Simulation summary

DFT (PBE) run on Pb2ZnCl6 (#139) finished: volume = 24.9 Å³/atom
rSCAN run on manganese selenide (#194) (remark: not the ground state) finished: density of states within about 0.2 eV of the Fermi level = 0.488 states/eV per atom, mean Fermi velocity = 4.697 10⁵ m/s, spin polarisation near the Fermi level = 30.15 %, largest spin moment on one atom = 4.102 μB
rev-vdW-DF2 run on CdHg2ZnTe4 (Pmm2) finished: formation energy = -0.22 eV/atom
PBE+U run on cubic rubidium manganese fluoride finished: elastic Debye temperature = 374.2 K; vs expt.: Debye temperature = 386 K (single crystal, from elastic constants, from single-crystal elastic constants)